Simulation summary

When Mg2GeSe4 [Fd-3m, No. 227] is calculated with HSE, the cell volume per atom is 22.8 Å^3/atom.

We ran GGA-PBEsol on MgCd2Hg2O5 (magnesium cadmium mercury oxide) [C2/m, No. 12] and found that its cell volume per atom is 13.0 Å^3/atom.

When PoGa2Se4 [I4/m, No. 87] is calculated with DFT-LDA, the cell volume per atom is 25.2 Å^3/atom.

When Ca2MgO3 (calcium magnesium oxide) [P-3m1, No. 164] is calculated with r2SCAN+D3(BJ), the cell volume per atom is 12.1 Å^3/atom.

We ran GGA-PBEsol on La3RhPt2In3 [P-62m] and found that its cell volume per atom is 23.0 Å^3/atom.

When Bi5SbS9 [Cm] is calculated with MACE-MPA-0+D3(BJ) (machine-learned potential), the cell volume per atom is 25.5 Å^3/atom.

We ran PET-OMat-S (machine-learned potential) on the Ti-Sn compound Ti2Sn [Pnma, No. 62] and found that its cell volume per atom is 18.5 Å^3/atom. Experimentally, Ti2Sn (P63/mmc) has a volume of 17.81 Å³/atom (diffraction).

We ran PET-OMAD-S (machine-learned potential) on Sr2AsI [R-3m, No. 166] and found that its cell volume per atom is 34.6 Å^3/atom.

When Y2C3N6 [C2/m] is calculated with BLYP, the cell volume per atom is 13.5 Å^3/atom.

We ran r²SCAN on Ge3SiO8 [P2/m, No. 10] and found that its cell volume per atom is 8.9 Å^3/atom.

We ran r²SCAN on the Ba-Sr-Pt-Ga compound BaSrPt2Ga2 [P-3m1, No. 164] and found that its cell volume per atom is 25.4 Å^3/atom.

We ran r²SCAN on CsKMg2SbAs [Imm2, No. 44] and found that its cell volume per atom is 32.6 Å^3/atom.

We ran PBEsol+D3 on cubic CaF2 and found that its cell volume per atom is 13.2 Å^3/atom. Experimentally, it has a volume of 13.58 Å³/atom (diffraction).

We ran GGA-PBEsol on SrHfO3 (strontium hafnium oxide) [Ima2, No. 46] and found that its cell volume per atom is 14.7 Å^3/atom.

When LaPtPd4 [Cmmm] is calculated with HSE, the cell volume per atom is 18.5 Å^3/atom.

We ran r²SCAN on the La-Pd-Ga-Al compound LaPdGaAl [R3m, No. 160] and found that its cell volume per atom is 21.8 Å^3/atom.

We ran rev-vdW-DF2 on Cd3Hg5O8 (cadmium mercury oxide) [P1, No. 1] and found that its cell volume per atom is 15.0 Å^3/atom.

When the Ca-Cu-Ga compound Ca2Cu2Ga [Immm, No. 71] is calculated with r2SCAN+D3(BJ)-ATM, the cell volume per atom is 20.1 Å^3/atom.

We ran HISS on Ba2AuO2Cl [R-3m, No. 166] and found that its cell volume per atom is 25.8 Å^3/atom.

We ran WC on LiCu2TaSe4 [P-42m] and found that its cell volume per atom is 24.7 Å^3/atom.

When W4Al3InO16 (tungsten aluminum indium oxide) [P-1, No. 2] is calculated with CHGNet 0.3.0 (machine-learned potential), the cell volume per atom is 11.2 Å^3/atom.

When CsKAs3 (cesium potassium arsenide) [Fmmm, No. 69] is calculated with DFT-LDA, the cell volume per atom is 32.5 Å^3/atom.

When InGaP2 (indium gallium phosphide) [P4/mmm, No. 123] is calculated with HSE, the cell volume per atom is 18.8 Å^3/atom.

When the La-Ag-Ga compound La6AgGa [I4/mmm, No. 139] is calculated with GGA-PBEsol, the cell volume per atom is 29.8 Å^3/atom.